Simulation summary

vdW-DF3-opt1 run on Pb2GeO4 (space group P1) finished: volume = 16.2 Å³ per atom
SCAN+rVV10 run on CoB (cobalt boride) (space group Cmcm) finished: volume = 7.5 Å³ per atom [lab value: CoB (Pnma): volume = 7.86 Å³/atom (diffraction)]
DFT-PBEsol run on NiCo2Al3 intermetallic (space group P4/mmm) finished: volume = 11.4 Å³ per atom
hybrid DFT (HSE06) run on YZn6Sb (yttrium zinc antimonide) (space group P4/mmm) finished: volume = 19.5 Å³ per atom
hybrid DFT (HSE06) run on Nb5Cr intermetallic (space group Cmmm) finished: volume = 16.8 Å³ per atom
OFR2 run on NbTi3 intermetallic (space group I4/mmm) finished: volume = 17.2 Å³ per atom
PET-OMAD-S (machine-learned potential) run on Pb3CdSe2Te2 (space group R-3m) finished: volume = 29.1 Å³ per atom
DFT (r2SCAN) run on YScV2O8 (space group I-4), +0.75% biaxial strain in the (001) plane finished: volume = 11.2 Å³ per atom
DFT (r2SCAN) run on Ta5Cr (space group P4/mmm) finished: volume = 16.9 Å³ per atom
vdW-DF-C09 run on NaLi2Lu3S6 (sodium lithium lutetium sulfide) (space group C2/m) finished: volume = 19.7 Å³ per atom
DFT-PBEsol run on KYIn2I5Cl (space group P1) finished: volume = 42.2 Å³ per atom
hybrid DFT (HSE06) run on Co7Al (space group Fm-3m) finished: volume = 11.6 Å³ per atom
MACE-MPA-0 (machine-learned potential) run on Co5Al2In intermetallic (space group I4/mmm) finished: volume = 12.5 Å³ per atom
SCAN+rVV10 run on TaNb2Te6H3 (space group Cm) finished: volume = 20.4 Å³ per atom
DFT (r2SCAN) run on Ti2W (space group I4/mmm), -3% biaxial strain in the (001) plane finished: volume = 16.2 Å³ per atom
DFT (r2SCAN) run on NaAg4Br5 (sodium silver bromide) (space group I4/mmm) finished: volume = 24.5 Å³ per atom
DFT (r2SCAN) run on Ti2Zn (space group P-62m) finished: volume = 16.1 Å³ per atom
hybrid DFT (HSE06) run on zinc-blende HgTe finished: volume = 35.4 Å³ per atom [lab value: volume = 33.70 Å³/atom (diffraction)]
DFT-PBEsol run on CoPtSi4 (cobalt platinum silicide) (space group R-3m) finished: volume = 14.1 Å³ per atom
PET-MAD-S 1.6 (machine-learned potential) run on rhombohedral LaAlO3 (space group R-3c), biaxial ε∥ = +0.8%, (10-10) plane finished: volume = 10.9 Å³ per atom [lab value: unstrained LaAlO3 (R-3c): volume = 10.85 Å³/atom (diffraction)]
hybrid DFT (HSE06) run on Nb2WZn intermetallic (space group P4/mmm) finished: volume = 16.4 Å³ per atom
DFT (r2SCAN) run on Al3BAs4 (space group Amm2) finished: volume = 20.6 Å³ per atom
HISS run on In3GaS4 (indium gallium sulfide) (space group Cmcm) finished: volume = 26.2 Å³ per atom
DFT-PBEsol run on hexagonal MnCoGe (space group P63/mmc), biaxial ε∥ = +1.6%, (10-10) plane finished: volume = 11.9 Å³ per atom
DFT-PBEsol run on Sr2Ag2PAs (space group P-6m2), under 4 GPa finished: volume = 21.9 Å³ per atom
DFT (r2SCAN) run on CuAgGa2Br8 (space group C2) finished: volume = 31.8 Å³ per atom
DFT (r2SCAN) run on CdTe (space group R3m) finished: volume = 35.3 Å³ per atom [lab value: CdTe (F-43m): volume = 34.01 Å³/atom (diffraction)]
WC run on PbGe3 (lead germanide) (space group P-4m2) finished: volume = 27.0 Å³ per atom
hybrid DFT (HSE06) run on Nb4Mo3Pt intermetallic (space group Pmmm), biaxial ε∥ = +4.5%, (001) plane finished: volume = 17.2 Å³ per atom
DFT (r2SCAN) run on MnFeNi10 intermetallic (space group C2/m) finished: volume = 10.8 Å³ per atom
DFT (r2SCAN) run on In4AlAs5 (indium aluminum arsenide) (space group I-4) finished: volume = 27.2 Å³ per atom
hybrid DFT (HSE06) run on SnPb2O6 (tin lead oxide) (space group C2/m) finished: volume = 13.9 Å³ per atom